DFT results

formula & symmetry & case & experimental value & theory & remark & result \\
\hline
ScIrNiGa & P63mc & - & - & PET-OMat-S (machine-learned potential) & - & atomic volume 15.8 Å³ per atom \\
Ni6Cu5Al & Immm & +2% uniaxial strain along [010] & - & DFT (r2SCAN) & - & DOS within ~0.4 eV of E$_F$ 1.002 states/eV per atom; E(ε) − E(0) 0.936 meV per atom; uniaxial stress (+ tensile, − compressive) 1.475 GPa \\
Al2SiSe & R-3m & - & - & HSEsol+SOC & - & DOS within ~0.2 eV of E$_F$ 0.251 states/eV per atom; mean magnitude of the group velocity on the Fermi surface 10.47 10⁵ m/s \\
ordered Ge$_{0.5}$Si$_{0.5}$O$_2$ & #109 & biaxial ε$_∥$ = -1.5%, (001) plane & - & DFT (PBEsol) & - & lowest zone-center optical phonon frequency (negative if imaginary) 176.8 cm^-1; ⟨ε$_∞$⟩ 3.890; static refractive index n(0) averaged over directions 1.972; double refraction (n$_e$ − n$_o$) 0.080 \\
intermetallic CaPbSn$_4$ & #71 & - & - & DFT (r2SCAN) & - & volumetric mass density 7.163 g cm⁻³; average distance from each atom to its closest neighbor 3.155 angstrom; lattice parameter along the a axis 5.297 angstrom; b 6.554 angstrom; c 9.645 angstrom; mean Pb-site bond distance (CN = 10) 3.427 angstrom \\
palladium selenide Pd$_3$Se$_4$ & #227 & - & - & DFT (LDA) & - & DOS within ~0.4 eV of E$_F$ 0.530 states/eV per atom \\
TaNiGa & P-62m & -1% biaxial strain in the (0001) plane & - & DFT (r2SCAN) & - & lattice strain perpendicular to the (0001) planes 1.262 % \\
FrCs$_3$H$_4$O$_4$ & #8 & - & - & DFT (r2SCAN) & - & ΔE relative to the P1 ordered structure (50% unlike pairs) -0.163 meV per atom \\
intermetallic TiGa$_2$ & #65 & - & - & DFT (PBEsol) & - & formation energy -0.50 eV per atom \\
Cd$_3$ZnSSe$_3$ & #156 & ε_[1-100] = +1.5%, uniaxial & - & MACE-MPA-0 (machine-learned potential) & - & E(ε) − E(0) 0.683 meV per atom; uniaxial stress (+ tensile, − compressive) 0.530 GPa \\
Fe2TlTe3 & Cmcm & spins up-down-up-down & - & DFT (PBEsol) & - & DOS within ~0.4 eV of E$_F$ 0.658 states/eV per atom; largest on-site spin moment 2.051 Bohr magnetons; relative energy ΔE (FM start = 0) -19.03 meV per Fe atom \\
La2Ir5PtCd & Cm & at 20 GPa & - & DFT (r2SCAN) & - & maximum first-shell La–neighbour separation r$_{max}$ 3.705 angstrom; change in cell volume -9.739 % \\
TaNb7N4 & P3m1 & - & - & rev-vdW-DF2 & doubtful: it includes the strain energy of another functional's geometry & formation energy -0.98 eV per atom \\
chromium hafnium niobium nitride CrHf$_2$NbN$_4$ & #119 & - & - & DFT (PBEsol) & - & calculated E$_g$ 0.00 eV \\
TiAu4 & I4/m & - & - & EAM (force field) & - & atomic volume 17.4 Å³ per atom \\
Sn$_4$O$_4$TeS$_3$ & #107 & - & - & r²SCAN+D3(BJ) & - & calculated E$_g$ 0.00 eV \\
hafnium vanadium tungsten nitride HfVW$_2$N$_2$ & #38 & - & - & MACE-MPA-0 (machine-learned potential) & - & lowest zone-center optical phonon frequency (negative if imaginary) -79.40 cm^-1 \\
C4H9NO2Se & P-1 & on the lattice of C4H9NO2S & - & GW (G₀W₀@PBEsol) & - & calculated minimum vertical band gap 6.779 eV \\
orthorhombic KCNS & - & ε_[100] = +2%, uniaxial & KCNS (Pbcm): a = 6.66, b = 6.635, c = 7.58 Å (diffraction, on the paper's own axes); unstrained KCNS (orthorhombic, Pbcm): density 1.886 g/cm³ (287 K) & DFT (PBEsol) & - & lattice parameter along the a axis 6.793 angstrom; b 6.507 angstrom; c 7.479 angstrom; volumetric mass density 1.952 g cm⁻³; average distance from each atom to its closest neighbor 1.732 angstrom; minimum distance from N to its nearest neighbors 1.193 angstrom \\
platinum palladium silicide Pt$_2$PdSi$_2$ & #127 & - & - & DFT (LDA) & - & calculated E$_g$ 0.00 eV \\
V3Ru2 & P4/mmm & -2% biaxial strain in the (110) plane & - & DFT (PBEsol) & doubtful & E(ε) − E(0) 14.72 meV per atom \\
lanthanum lutetium copper oxide LaLuCu$_2$O$_4$ & #164 & - & - & hybrid DFT (HSE06) & - & incompressibility 116 GPa \\
B8 BeTe & - & at 20 GPa & - & SCAN & - & atomic volume 15.7 Å³ per atom \\
HBr phase III & - & biaxial ε$_∥$ = -2.4%, (001) plane & unstrained HBr (Cmc21): volume 23.36 Å³/atom (diffraction) & rev-vdW-DF2 & - & atomic volume 21.2 Å³ per atom \\